Calculations on FeBrCl in P222₁, orthorhombic with r2SCAN yield a site magnetic moment (max.) of 3.36 μB, a net magnetization of 0.00 T and an energy of the lowest non-ferromagnetic order relative to the ferromagnetic state of -25 meV per magnetic atom.
With r2SCAN, we obtain for EuNbF₆ in P1̄, triclinic (remark: the magnetic order is undecided) a site magnetic moment (max.) of 6.72 μB, a net magnetization of 0.89 T and an energy of the lowest non-ferromagnetic order relative to the ferromagnetic state of 4 meV per magnetic atom.
Calculations on NiNb2Se6 in P-3m1 with r²SCAN+rVV10 (remark: the magnetic order is undecided) yield a site magnetic moment (max.) of 0.45 μB, a net magnetization of 0.09 T, an unsigned degree of spin polarisation at EF of 70 % and an energy of the lowest non-ferromagnetic order relative to the ferromagnetic state of 0.0 meV per magnetic atom.
Calculations on MnICl in Pmmn, orthorhombic with r²SCAN+rVV10 yield a site magnetic moment (max.) of 4.31 μB, a net magnetization of 0.00 T and an energy of the lowest non-ferromagnetic order relative to the ferromagnetic state of -26 meV per magnetic atom.
With r²SCAN+rVV10, we obtain for Ni₂ZrTe₄ in P3̄m1, trigonal a site magnetic moment (max.) of 0.47 μB, a net magnetization of 0.00 T, an unsigned degree of spin polarisation at EF of 0.0 % and an energy of the lowest non-ferromagnetic order relative to the ferromagnetic state of -10.5 meV per magnetic atom.
With r2SCAN, we obtain for Cs₅GdO₄ in P1̄, triclinic (remark: the magnetic order is undecided) a site magnetic moment (max.) of 6.80 μB, a net magnetization of 0.29 T and an energy of the lowest non-ferromagnetic order relative to the ferromagnetic state of 0.0 meV per magnetic atom.
With r2SCAN, we obtain for Mn₁₈Al₂₄Pb₅ in P4/mmm, tetragonal (remark: the magnetic order is undecided) a site magnetic moment (max.) of 3.09 μB, a net magnetization of 0.00 T, an unsigned degree of spin polarisation at EF of 0.0 % and an energy of the lowest non-ferromagnetic order relative to the ferromagnetic state of -20 meV per magnetic atom.
Calculations on ScMg₃ in P4/nmm, tetragonal with r2SCAN (remark: the magnetic order is undecided) yield a site magnetic moment (max.) of 0.24 μB, a net magnetization of 0.04 T, an unsigned degree of spin polarisation at EF of 43 % and an energy of the lowest non-ferromagnetic order relative to the ferromagnetic state of 0.6 meV per magnetic atom.
Calculations on ThURhPt₃ in P4̄m2, tetragonal with r2SCAN yield a site magnetic moment (max.) of 1.70 μB, a net magnetization of 0.00 T and an unsigned degree of spin polarisation at EF of 0.0 %.
Calculations on LaCoCu in P6̄m2, hexagonal with r2SCAN yield a site magnetic moment (max.) of 1.58 μB, a net magnetization of 0.19 T, an unsigned degree of spin polarisation at EF of 18 % and an energy of the lowest non-ferromagnetic order relative to the ferromagnetic state of 32 meV per magnetic atom.
With r²SCAN+U, we obtain for monoclinic NaMnO₂ a site magnetic moment (max.) of 3.32 μB, a net magnetization of 0.00 T and an energy of the lowest non-ferromagnetic order relative to the ferromagnetic state of -48 meV per magnetic atom. In the lab, it shows an ordered moment of 2.92 μB (for Mn).
With r2SCAN, we obtain for Ti₄Ni₂P₅ in R3̄m, rhombohedral (remark: the magnetic order is undecided) a site magnetic moment (max.) of 0.28 μB, a net magnetization of 0.05 T, an unsigned degree of spin polarisation at EF of 37 % and an energy of the lowest non-ferromagnetic order relative to the ferromagnetic state of 0.0 meV per magnetic atom.
With r2SCAN, we obtain for Gd₂CH₂ in P3̄m1, trigonal a site magnetic moment (max.) of 6.89 μB, a net magnetization of 2.24 T, an unsigned degree of spin polarisation at EF of 99 % and an energy of the lowest non-ferromagnetic order relative to the ferromagnetic state of 4 meV per magnetic atom.
Calculations on antiperovskite Ti₃InN with r²SCAN+rVV10 yield a site magnetic moment (max.) of 0.37 μB, a net magnetization of 0.00 T, an unsigned degree of spin polarisation at EF of 0.0 % and an energy of the lowest non-ferromagnetic order relative to the ferromagnetic state of -7 meV per magnetic atom.
Calculations on CoS₂ in Pnnm, orthorhombic with r2SCAN yield a site magnetic moment (max.) of 1.06 μB, a net magnetization of 0.27 T, an unsigned degree of spin polarisation at EF of 100 % and an energy of the lowest non-ferromagnetic order relative to the ferromagnetic state of 41 meV per magnetic atom. In experiments on CoS2 (pyrite, Pa-3), the ordered moment is 0.9 μB (for Co, 2 K) and the saturation moment per atom is 0.3033 μB (single crystal, magnetometry).
With r2SCAN, we obtain for Hf₂MnInBi₂ in P4/mmm, tetragonal (remark: the magnetic order is undecided) a site magnetic moment (max.) of 3.47 μB, a net magnetization of 0.00 T, an unsigned degree of spin polarisation at EF of 0.0 % and an energy of the lowest non-ferromagnetic order relative to the ferromagnetic state of -0.4 meV per magnetic atom.
With r2SCAN, we obtain for NpAs in R3̄m, rhombohedral a site magnetic moment (max.) of 3.67 μB, a net magnetization of 0.87 T, an unsigned degree of spin polarisation at EF of 16 % and an energy of the lowest non-ferromagnetic order relative to the ferromagnetic state of 41 meV per magnetic atom. In experiments on NpAs (NaCl type, Fm-3m), the ordered moment is 2.5 μB (single crystal, for Np, field-induced ferromagnetic state at 50 kOe, neutron diffraction).
Calculations on Ca₃Ni₈Ag in R3m, rhombohedral with r2SCAN yield a site magnetic moment (max.) of 0.41 μB, a net magnetization of 0.17 T, an unsigned degree of spin polarisation at EF of 40 % and an energy of the lowest non-ferromagnetic order relative to the ferromagnetic state of 9 meV per magnetic atom.
With PBE, we obtain for Ba₂EuPt₂ in P3̄m1, trigonal a site magnetic moment (max.) of 6.63 μB, a net magnetization of 0.00 T, an unsigned degree of spin polarisation at EF of 0.0 % and an energy of the lowest non-ferromagnetic order relative to the ferromagnetic state of -1 meV per magnetic atom.
Calculations on AcS in P-6m2 with r²SCAN+rVV10 yield a site magnetic moment (max.) of 0.19 μB, a net magnetization of 0.00 T, an unsigned degree of spin polarisation at EF of 0.0 % and an energy of the lowest non-ferromagnetic order relative to the ferromagnetic state of -14 meV per magnetic atom.
With r2SCAN, we obtain for Y₃Ni₄Si₄ in I4/mmm, tetragonal a site magnetic moment (max.) of 0.15 μB, a net magnetization of 0.08 T and an unsigned degree of spin polarisation at EF of 1 %.
With r2SCAN, we obtain for Nb₃Co₄As₄ in Cmm2, orthorhombic a site magnetic moment (max.) of 0.59 μB.
Calculations on UPS in P4/nmm, tetragonal with r2SCAN (remark: the magnetic order is undecided) yield a site magnetic moment (max.) of 2.24 μB, a net magnetization of 0.50 T, an unsigned degree of spin polarisation at EF of 65 % and an energy of the lowest non-ferromagnetic order relative to the ferromagnetic state of 1 meV per magnetic atom. Experimentally, it has an ordered moment of 1.6 μB (ZrSiS type, for U) and a saturation moment per atom of 0.3433 μB (single crystal, 20 K, vibrating-sample magnetometry).
With r2SCAN, we obtain for Co20Ga3B6 in Fm-3m a site magnetic moment (max.) of 1.56 μB, a net magnetization of 0.97 T, an unsigned degree of spin polarisation at EF of 48 % and an energy of the lowest non-ferromagnetic order relative to the ferromagnetic state of 52 meV per magnetic atom.